Calculated properties

Formula, Symmetry, System, experiment, Method, Result
Mo2NbSe8W, No. 187, -0.75% [1-100] uniaxial strain, -, rev-vdW-DF2, mean density of states in a window of roughly ±0.4 eV centred on E_F 0.256 states/eV per atom
CuO2Sc, No. 194, keeping the CuInO2 lattice, -, LDA, average nearest-neighbor distance 1.916 Å; mean Sc-site bond distance (CN = 6) 2.149 Å
RhNi3Al4, P4/mmm, -, -, PBEsol, ρ 6.632 g/cm³; average nearest-neighbor distance 2.494 Å; cell length a 2.897 Å; lattice parameter c 11.55 Å; mean Rh-site bond distance (CN = 14) 2.710 Å
Ca3OSi, No. 74, -, Ca3OSi (Pnma): volume = 20.98 Å³/atom (diffraction), PBEsol, average volume per atom 20.3 Å³ per atom
CdHgTe2, No. 156, -, -, PBEsol, average volume per atom 34.2 Å³ per atom
LuO3Y, No. 156, -, -, BLYP, average volume per atom 13.6 Å³ per atom
CNNb2, No. 129, +4.5% [001] uniaxial strain, -, PBE, computed E_gap 0.00 eV
IrO4Ti, No. 65, +1.5% [001] uniaxial strain, -, LDA (VWN), computed E_gap 0.00 eV
Ga3AlN4, P3m1, +2% uniaxial strain along [0001], -, PBE, strain energy 4.634 meV atom⁻¹; uniaxial stress (tension positive) 6.591 GPa
O6PtSr2Te, No. 87, -, -, PBEsol, average volume per atom 13.8 Å³ per atom
GeO8Si3, No. 65, under biaxial strain of -3% in the (010) plane, -, PBE, longest Ge–neighbour distance in the first coordination sphere 1.937 Å; strain along the (010) plane normal 0.898 %
Ru2Ge3, P-4c2, +1.5% biaxial strain in the (001) plane, unstrained Ru2Ge3 (P-4c2): volume = 14.76 Å³/atom (diffraction), LDA, average volume per atom 15.0 Å³ per atom